DFT results

When Ta2Zr2S6TeSe (space group Cm) (on the lattice of Ta2Pt2S6TeSe) is calculated with HSE, the computed VBM–CBM gap is 0.00 eV. When barium fluorosilicate (space group R-3, No. 148) (using the SrSiF6 cell parameters) is calculated with HSE (remark: doubtful: it relaxed to a cell whose proportions differ from the given one's by over 8%), the computed VBM–CBM gap is 9.51 eV. When C3H12AlN (space group R3m, No. 160) (P = 3 GPa) is calculated with evGW@r2SCAN, the computed VBM–CBM gap is 9.31 eV. When Lu (space group P63/mmc) (-1.5% uniaxial strain along [11-20]) is calculated with HSE, the computed VBM–CBM gap is 0.00 eV. In the lab, unstrained Lu (P63/mmc) shows a band gap of 0 eV (a metal, no gap). When Y3Sc2In2N7 (space group I4/mmm, No. 139) is calculated with HSE, the computed VBM–CBM gap is 1.36 eV. When Ba5Se4Te (space group I4/m, No. 87) (using the Sr5Se4Te cell parameters) is calculated with revPBE0, the computed VBM–CBM gap is 3.00 eV. When β-NbPt3 (P = 5 GPa) is calculated with HSE, the computed VBM–CBM gap is 0.00 eV. We ran SCAN on Rh3Te2 (space group R32, No. 155) and found that its computed VBM–CBM gap is 0.00 eV. We ran vdW-DF-cx on Cd3Zn2Te5 (space group Cm, No. 8) (ε_biax = -0.8% in the (100) plane) and found that its computed VBM–CBM gap is 0.85 eV. In experiments on Zn0.40Cd0.60Te (alloy, F-43m), the band gap is 1.84 eV (film, 4.5 K, exciton photoluminescence plus binding energy). When L12 Ni3Sn (space group Pm-3m) (-2.4% uniaxial strain along [001]) is calculated with LDA, the computed VBM–CBM gap is 0.00 eV. In the lab, unstrained Ni3Sn (P63/mmc) shows a band gap of 0 eV (metallic, no gap). When Sc4FePt (space group P4/mmm) is calculated with GGA-PBEsol, the computed VBM–CBM gap is 0.00 eV. When Cs3H2F (space group I4/mmm) is calculated with PBE0, the computed VBM–CBM gap is 4.36 eV. We ran HISS on Th3P4-type Sm3S4 and found that its computed VBM–CBM gap is 0.00 eV. When tin ditelluride (space group Pnnm, No. 58) is calculated with HSE, the computed VBM–CBM gap is 0.00 eV. We ran r2SCAN+D3(BJ) on C6N12O16 (space group P21/c, No. 14) and found that its computed VBM–CBM gap is 2.99 eV. We ran TPSS on Ti2InN (space group P63/mmc, No. 194) and found that its computed VBM–CBM gap is 0.00 eV. In experiments on it, the band gap is 0 eV (Cr2AlC type, a metal, no gap). When RuAu7 (space group Fm-3m, No. 225) (using the RuIr7 cell parameters) is calculated with r²SCAN, the computed VBM–CBM gap is 0.00 eV. When PbHg4SeTe4 (space group Imm2, No. 44) is calculated with HSE, the computed VBM–CBM gap is 1.00 eV. We ran r²SCAN on Ca4Cu4TeSSe4 (space group P-1, No. 2) and found that its computed VBM–CBM gap is 1.06 eV. We ran GGA-PBEsol on PtCd15 (space group P-6m2, No. 187) and found that its computed VBM–CBM gap is 0.00 eV. We ran GGA-PBEsol on Nb5Mn4Ru (space group P4/mmm) (+3% biaxial strain in the (001) plane) and found that its computed VBM–CBM gap is 0.00 eV. We ran DD-RSH-CAM on CdLa2MnO6 (space group R-3, No. 148) and found that its computed VBM–CBM gap is 3.89 eV. When hexagonal diamond silicon (ε_biax = -2.4% in the (11-20) plane) is calculated with r²SCAN, the computed VBM–CBM gap is 0.00 eV. Experimentally, unstrained Si (4-layer polytype, P63/mmc) has a band gap of 1.2 eV (optical transmission). We ran HSE on Au2AgSn (space group R3m, No. 160) (using the Au2CuSn cell parameters) and found that its computed VBM–CBM gap is 0.00 eV. We ran r2SCAN+D3(BJ) on GaB7N8 (space group Imm2, No. 44) and found that its computed VBM–CBM gap is 1.56 eV. We ran GGA-PBEsol on Sr2Fe2OSe2F2 (space group I4/mmm, No. 139) (collinear AFM, moments changing sign from one (101) plane to the next) and found that its computed VBM–CBM gap is 0.00 eV. We ran HSE on ScHfTaO6 (space group P-31c, No. 163) (ε_biax = -2.25% in the (0001) plane) and found that its computed VBM–CBM gap is 5.29 eV. We ran r²SCAN on chalcopyrite cadmium tin phosphide (space group I-42d, No. 122) (biaxially strained by +3% in the (001) plane, cell otherwise fixed) and found that its computed VBM–CBM gap is 0.44 eV. In experiments on unstrained CdSnP2 (I-42d), the band gap is 1.17 eV. When CuNiO2 (space group C2/m, No. 12) (120° spiral spin structure) is calculated with HSE (remark: doubtful), the computed VBM–CBM gap is 2.27 eV. In the lab, CuNiO2 (phase not stated) shows a band gap of 2.4 eV (sol-gel film on p-Si). We ran r²SCAN on K2VI5Br (space group I4mm) and found that its computed VBM–CBM gap is 0.34 eV. When CuRh2S4 (space group Fd-3m) (on the lattice of CuRh2Se4) is calculated with HSE, the computed VBM–CBM gap is 0.00 eV. When unstrained CuRh2S4 (Fd-3m) is measured, the band gap is 0 eV (a metal, no gap). When Mn2InAl (space group P4/mmm, No. 123) is calculated with PBEsol+SOC, the computed VBM–CBM gap is 0.00 eV.